Formula & Space group & System & Theory & Remark & Result & experiment \\
\hline
platinum silicide (PtSi) & P63mc, no. 186 & - & GGA-PBEsol & - & E_form -0.36 eV/atom & PtSi (Pnma): formation enthalpy = -0.62 eV/atom (298.15 K) \\
VW2Ge3Si3 & Cm, no. 8 & - & PET-OMAD-S (machine-learned potential) & - & V/N 13.9 Å³ per atom & - \\
Sr3VO5 & I4/mcm, no. 140 & - & r²SCAN & - & largest atomic spin magnetic moment 0.930 μ_B & - \\
Y2AlInN4 & Cm & - & DFT-LDA & - & E_form -1.34 eV/atom & - \\
HfZrTi2O8 & Pmmm, no. 47 & -2% biaxial strain parallel to (001) & r²SCAN & - & reciprocal of the direction-averaged inverse hole effective mass 2.382 m₀; E_strained − E_unstrained 18.14 meV atom⁻¹; direction-averaged in-plane stress σ_ip (positive for tension) -13.05 GPa & - \\
Sc2V2GeSi & P4mm & - & GGA-PBE & - & V/N 16.9 Å³ per atom & - \\
Al2Ga2SiO8 & C2/m & - & SevenNet-0 (machine-learned potential) & - & lowest zone-center optical phonon frequency (negative if imaginary) 105.5 cm^-1 & - \\
WSTe & Pm, no. 6 & +2% biaxial strain parallel to (001) & rev-vdW-DF2 & - & E_strained − E_unstrained 10.44 meV atom⁻¹; direction-averaged in-plane stress σ_ip (positive for tension) 3.784 GPa & - \\
matlockite-type calcium hydride bromide & - & -1% biaxial strain parallel to (001) & revPBE+D3(BJ) & doubtful: it relaxed to a cell whose proportions differ from the given one's by over 8% & computed electronic band gap 3.84 eV & - \\
PtSn3S5Se3 & Pm, no. 6 & - & optB88-vdW & - & reciprocal of the direction-averaged inverse hole effective mass 0.549 m₀ & - \\
Cu2IrGa & Fm-3m, no. 225 & at a pressure of 15 GPa & GGA-PBEsol & - & cell length a 5.779 angstrom; crystallographic density D_x 13.39 g cm⁻³; nearest-neighbor distance averaged over all atoms 2.502 angstrom; d_min(Ir–first shell) 2.502 angstrom; longest center-to-vertex distance in the Ir coordination polyhedron 2.502 angstrom; volume strain ε_V -6.156 % & - \\
CuAl2Se4 & Fd-3m & - & WC & doubtful & DOS within ~0.4 eV of E_F 0.475 states/eV per atom & - \\